First-principles data

- BaCo2Ge (space group P63/mmc, No. 194): GGA-PBEsol density of states within about 0.2 eV of the Fermi level 1.346 states/eV per atom, spin polarisation near the Fermi level -38.98 %, largest spin moment on one atom 1.172 μB, magnetocrystalline anisotropy (positive for an easy axis) -0.181 meV/atom, magnetocrystalline anisotropy per volume (positive for an easy axis) -1.419 MJ/m³, orbital moment of the most magnetic element 0.048 μB
- VNbFe4 (space group F-43m, No. 216), at the lattice parameters of VReFe4: r²SCAN (remark: doubtful: the cells may be in different spin or electronic states, so their differences needn't come from the stated change) density of states within about 0.2 eV of the Fermi level 0.859 states/eV per atom, spin polarisation near the Fermi level 43.92 %, shear modulus (Hill average) 109.1 GPa, Young's modulus (Hill average) 275.3 GPa, elastic constant C11 318.1 GPa, elastic constant C12 129.9 GPa
- Ti3VS6 (space group R-3, No. 148): HSE net magnetic moment 0.20 μB/atom
- Rh2CoNiAl4 (space group R-3m, No. 166): PET-OMat-S (machine-learned potential) formation energy -0.81 eV/atom
- Na2TiF6 (space group P-31m, No. 162), at the lattice parameters of Na2ZrF6: HSE calculated smallest direct gap 7.052 eV
- Fe6CoPt2Ni (space group P4mm, No. 99), external pressure of 5 GPa: GGA-PBEsol volume 11.7 Å³/atom
- LaOsSbO6 (space group P312, No. 149): PBEsol+SOC net magnetic moment 0.19 μB/atom
- VNi6Si (space group P4/mmm, No. 123): vdW-DF-cx density of states within about 0.2 eV of the Fermi level 0.771 states/eV per atom
- Ba2AuO2Br (space group R-3m): HSE volume 27.1 Å³/atom
- B6As5Sb (space group Pm): GGA-PBEsol formation energy 0.07 eV/atom
- Sr3WSe6 (space group C2/m, No. 12): HSE (remark: doubtful: it includes the strain energy of another functional's geometry) formation energy -1.20 eV/atom
- C6H7IO3 (space group P1, No. 1): LDA (remark: doubtful: it includes the strain energy of another functional's geometry) formation energy -0.32 eV/atom
- Zr5GaGe2 (space group I4/mcm, No. 140): GGA-PBEsol density of states within about 0.4 eV of the Fermi level 0.890 states/eV per atom
- C12H4Cl4S4 (space group P21/c, No. 14), external pressure of 2 GPa: r2SCAN+D3(BJ) (remark: doubtful) hole mass (harmonic mean over directions) 4.569 m_e
- ErAuAg (space group I4mm, No. 107): MACE-MPA-0 (machine-learned potential) lowest optical phonon at the zone centre (negative if imaginary) 85.28 cm⁻¹
- Fe2B (space group I4/mcm, No. 140), (001)-plane biaxial strain: -2.4%: GGA-PBEsol strain normal to the (001) plane 1.725 %
- V4MoSi3 (space group I4/mcm, No. 140): r²SCAN formation energy -0.55 eV/atom
- HgSc4P4Te (space group R3m, No. 160): r²SCAN formation energy -1.08 eV/atom
- InRuGa (space group Cmcm): GGA-PBEsol formation energy -0.09 eV/atom
- KBrF2 (space group R-3m, No. 166): LDA calculated band gap 2.47 eV
- Mo2RhAg5 (space group Amm2, No. 38): GGA-PBEsol formation energy 0.53 eV/atom
- CsFeI3 (space group P63/mmc, No. 194), FM: GGA-PBEsol density of states within about 0.2 eV of the Fermi level 1.131 states/eV per atom, spin polarisation near the Fermi level -99.95 %, largest spin moment on one atom 3.412 μB
- Co2Ag2CuIr (space group C2/m): HSEsol density of states within about 0.4 eV of the Fermi level 0.301 states/eV per atom, spin polarisation near the Fermi level -22.37 %, largest spin moment on one atom 2.303 μB
- CuCoPtPd (space group Pmmm): GGA-PBEsol net magnetic moment 0.66 μB/atom
- C4H5F3O3 (space group P-1, No. 2), external pressure of 1.5 GPa: rVV10 calculated band gap 4.75 eV
- Fe2Sb3 (space group R-3c): rVV10 (remark: doubtful) elastic constant C44 82.65 GPa, orbital moment of the most magnetic element 0.048 μB, Poisson's ratio (Hill average) 0.300, longitudinal speed of sound in a polycrystal 4.351 km/s, transverse speed of sound in a polycrystal 2.325 km/s, elastic Debye temperature 283.7 K
- Cr2Te2BrI (space group Pmm2), spins ferromagnetic: HSE net magnetic moment 1.02 μB/atom
- Sc2Ru3Co (space group R-3m, No. 166), uniaxially strained by +1% along [0001]: GGA-PBEsol density of states within about 0.2 eV of the Fermi level 0.926 states/eV per atom, spin polarisation near the Fermi level -23.23 %, largest spin moment on one atom 0.523 μB, magnetocrystalline anisotropy (positive for an easy axis) 0.029 meV/atom, magnetocrystalline anisotropy per volume (positive for an easy axis) 0.302 MJ/m³, orbital moment of the most magnetic element 0.061 μB
- CH3F2NOS (space group P-1), +1% biaxial strain in the (100) plane: HSE06+D3 volume 11.6 Å³/atom
- Mo3Pt3Co2 (space group Pmm2, No. 25): GGA-PBEsol net magnetic moment 0.36 μB/atom
- HfTa2N (space group Cmc21, No. 36): GGA-PBEsol density of states within about 0.2 eV of the Fermi level 0.585 states/eV per atom
- wurtzite InAs (space group P63mc), +1% uniaxial strain along [0001]: HSE volume 28.6 Å³/atom; vs experiment: unstrained InAs (F-43m): volume = 27.79 Å³/atom (diffraction)